DFT results

TaRe<sub>2</sub>Mo<sub>2</sub>P<sub>5</sub> in #38, at 2.5 GPa / rSCAN / computed energy gap 0.00 eV
LiScS<sub>2</sub> in #166 / PBEsol / computed energy gap 1.32 eV
Co<sub>2</sub>AgPd in #10, no spin / PBE / computed energy gap 0.00 eV
LuNbO4 in P21 / HSE06@PBE / computed energy gap 4.91 eV
In2GaAlP4 in P3m1 / HSE06 / computed energy gap 1.47 eV; vs experimental value: Al0.25Ga0.25In0.5P (alloy, F-43m): band gap 2.25 eV (disordered alloy, at direct-indirect crossover composition)
ordered Ga<sub>0.5</sub>Al<sub>0.5</sub>Sb in #8 / HSE06@PBE / computed energy gap 0.96 eV
TiGeO4 in F-43m, at 6 GPa / B3PW91 / computed energy gap 6.61 eV
Ti<sub>3</sub>IrSi<sub>4</sub> in #6, -1% biaxial strain in the (001) plane / PBE / computed energy gap 0.00 eV
Sb<sub>2</sub>Te<sub>3</sub> in #15, at 2 GPa / HSE06 / computed energy gap 0.00 eV; vs experimental value: Sb2Te3 (layered quintuple-layer structure, R-3m) at ambient pressure: band gap 0.2 eV (scanning tunneling spectroscopy)
InAlPSb in #25, +1.5% biaxial strain in the (010) plane, other dimensions held / HSE06 / computed energy gap 0.78 eV
ordered Mg<sub>0.5</sub>Zn<sub>0.5</sub>O in #156, +1.5% biaxial strain in the (0001) plane / HSE06@PBE / computed energy gap 3.69 eV; vs experimental value: Mg0.5Zn0.5O (alloy, P63mc): band gap 4.5 eV (film)
KBiHf<sub>2</sub>O<sub>6</sub> in #38 / HSE06@PBE / computed energy gap 5.08 eV
Hf3O in P312 / PBEsol / computed energy gap 0.00 eV
WS<sub>2</sub> in #205, at 1 GPa / rev-vdW-DF2 / computed energy gap 0.00 eV; vs experimental value: WS2 (P63/mmc) at ambient pressure: band gap 1.35 eV (indirect, bulk)
NaLiNb<sub>2</sub>O<sub>6</sub> in #146, -3.6% biaxial strain in the (0001) plane, other dimensions held / HSE06@PBE / computed energy gap 5.22 eV
Sr<sub>2</sub>PbHfO<sub>6</sub> in #25 / HSE06@PBE / computed energy gap 1.81 eV
LiLaBi<sub>2</sub>O<sub>7</sub> in #119 / revPBE / computed energy gap 0.00 eV
CuPt-ordered In<sub>0.5</sub>Al<sub>0.5</sub>P in #160 / GW (G0W0 from PBEsol) / computed energy gap 1.96 eV; vs experimental value: In0.5Al0.5P (alloy, F-43m): smallest direct gap 2.61 eV (film, 6e+17 carriers per cm³, p-type cladding layer in laser structure, photoreflectance)
Sn4Se5S3 in Cm, +2% biaxial strain in the (010) plane / PBEsol / computed energy gap 0.15 eV
SnZnO<sub>2</sub> in #99, at 4 GPa / HSE06@PBE / computed energy gap 1.57 eV
ZrPtSe<sub>4</sub> in #164 / r2SCAN+rVV10 (remark: doubtful: the gap is so narrow that the bands may be crossed or inverted) / computed energy gap 0.13 eV
InRbCs₂F₆ in Fm3̄m / PBEsol / computed energy gap 5.46 eV
RbScO<sub>2</sub> in #194, -1.5% biaxial strain in the (0001) plane / HSEsol / computed energy gap 4.99 eV
KLaHf2O6 in Pmm2 / PBE0@PBE / computed energy gap 6.37 eV
ordered Sn<sub>0.5</sub>Ge<sub>0.5</sub>Se in #36 / HSE06@PBE / computed energy gap 0.36 eV
CaSrTi<sub>2</sub>O<sub>6</sub> in #25 / PBEsol / computed energy gap 1.97 eV
Hf<sub>2</sub>VSe<sub>6</sub>, two-dimensional (2D) nanosheet, -1% biaxial strain in its plane / WC / computed energy gap 0.00 eV
LaFe<sub>2</sub>AsN in #63, +2% biaxial strain in the (100) plane, other dimensions held / LDA / computed energy gap 0.00 eV
ZnSiN<sub>2</sub> in #156, +0.5% uniaxial strain along [0001] / PBEsol / computed energy gap 0.70 eV
WMoS<sub>2</sub>Se<sub>2</sub> in #8, -0.8% uniaxial strain along [010] / GFN1-xTB (tight binding) / computed energy gap 1.27 eV; vs experimental value: WMoS2Se2 (alloy, P63/mmc): optical gap 1.74 eV (nanostructure, UV-Vis absorbance)
Al<sub>2</sub>B<sub>4</sub>N<sub>5</sub>P in #164 / PBE+D3(BJ) / computed energy gap 0.00 eV
ScGaBi<sub>2</sub>O<sub>6</sub> in #146, +1.6% uniaxial strain along [11-20], other dimensions held / PBE / computed energy gap 2.98 eV